- spinel LiTi₂O₄: r2SCAN meta-GGA atomic volume 10.6 Å³/atom [experiment: volume = 10.55 Å³/atom (diffraction)]
- tetragonal hafnium zirconium vanadium telluride HfZrVTe₂ (I4mm, tetragonal): r²SCAN+D4 atomic volume 24.2 Å³/atom
- rhombohedral Ag₈SF₆ (R3̄, rhombohedral): r2SCAN meta-GGA atomic volume 15.9 Å³/atom
- YAu2Si2 (I4/mmm): r2SCAN meta-GGA atomic volume 18.4 Å³/atom
- tetragonal Na₄Ba₄CaCd₃Ga₄Se₁₆ (I4̄, tetragonal): r2SCAN meta-GGA atomic volume 28.2 Å³/atom
- Er2SiO4Se (Pbcm): r2SCAN meta-GGA atomic volume 13.6 Å³/atom
- h-BN-type MgO, spin-paired calculation: r2SCAN meta-GGA atomic volume 11.0 Å³/atom [experiment: MgO (Fm-3m): volume = 9.44 Å³/atom (diffraction)]
- hexagonal InGaSeS (P6₃mc, hexagonal): HSE06+D3 atomic volume 24.5 Å³/atom
- tetragonal strontium chromium oxide SrCrO₂ (P4/mmm, tetragonal): r²SCAN+U atomic volume 13.6 Å³/atom
- Na9CoGe6O18 (R3c): r²SCAN+rVV10 atomic volume 12.0 Å³/atom
- rhombohedral Sr₃Si₄As (R3̄m, rhombohedral): r²SCAN+rVV10 atomic volume 25.1 Å³/atom
- rhombohedral InCr(BO₃)₂ (R3̄, rhombohedral): r²SCAN+U atomic volume 9.6 Å³/atom
- monoclinic calcium thulium copper oxide Ca₂Tm₂Cu₅O₁₀ (P2₁/c, monoclinic): r²SCAN+U atomic volume 11.9 Å³/atom
- Cu2TaNbO6 (C2): r²SCAN+U atomic volume 15.2 Å³/atom
- TbInF4 (Cm): r2SCAN meta-GGA atomic volume 16.9 Å³/atom
- Ge7AsTe6 (R-3): revTPSS atomic volume 24.8 Å³/atom
- hexagonal Sc₂SeS (P6₃/mmc, hexagonal): r2SCAN meta-GGA atomic volume 18.9 Å³/atom
- Ba2Pd (Fd-3m): r2SCAN meta-GGA atomic volume 46.2 Å³/atom
- orthorhombic Gd-Mn-Ni-Cu compound GdMnNiCu₃ (Amm2, orthorhombic): r2SCAN meta-GGA atomic volume 14.9 Å³/atom
- tetragonal lanthanum zinc tin arsenide LaZnSnAs (I4/mmm, tetragonal): r²SCAN+rVV10 atomic volume 23.7 Å³/atom
- orthorhombic scandium niobium oxide ScNbO₄ (Pnc2, orthorhombic): HSE06 hybrid DFT atomic volume 11.6 Å³/atom
- orthorhombic barium titanium tungsten oxide BaTiWO₆ (Pmc2₁, orthorhombic): r²SCAN+rVV10 atomic volume 13.1 Å³/atom
- hexagonal Hg₂TaNbH₂S₄ (P6̄m2, hexagonal): r²SCAN+rVV10 atomic volume 17.6 Å³/atom
- orthorhombic lithium nickel oxide LiNi₇O₈ (Cmmm, orthorhombic): r2SCAN meta-GGA atomic volume 8.9 Å³/atom
- tetragonal K₄NaGaV₄O₁₄ (P4̄, tetragonal): r²SCAN+U atomic volume 17.2 Å³/atom
- hexagonal technetium ruthenium carbide Tc₂Ru₃C (P6̄m2, hexagonal): r2SCAN meta-GGA atomic volume 12.4 Å³/atom
- Y2TeO6 (P321): r2SCAN meta-GGA atomic volume 13.7 Å³/atom [experiment: Y2TeO6 (P212121): volume = 13.08 Å³/atom (293 K, diffraction)]
- cubic magnesium gallium oxide MgGa₂O₄ (P2₁3, cubic): r2SCAN meta-GGA atomic volume 10.2 Å³/atom
- tetragonal platinum uranium sulfide Pt₂US₄ (I4₁/a, tetragonal): r2SCAN meta-GGA atomic volume 19.7 Å³/atom
- RbErSbF7 (P-1): r²SCAN+rVV10 atomic volume 15.8 Å³/atom
- trigonal Na-Zn-Bi compound NaZn₂Bi₂ (P3̄m1, trigonal): r²SCAN+rVV10 atomic volume 26.6 Å³/atom
- Fe2Pd (Fd-3m): r2SCAN meta-GGA atomic volume 13.1 Å³/atom